When AlN (P63mc) is measured, the volume is 10.43 Å³/atom (diffraction).
Q: What does DFT-LDA give for cubic AlN in Fm3̄m?
A: The volume per atom is 8.1 Å³ per atom.

Q: What does PET-MAD-S 1.6 (machine-learned potential) give for rhombohedral ScInAl₂N₄ in R3m?
A: The volume per atom is 10.1 Å³ per atom.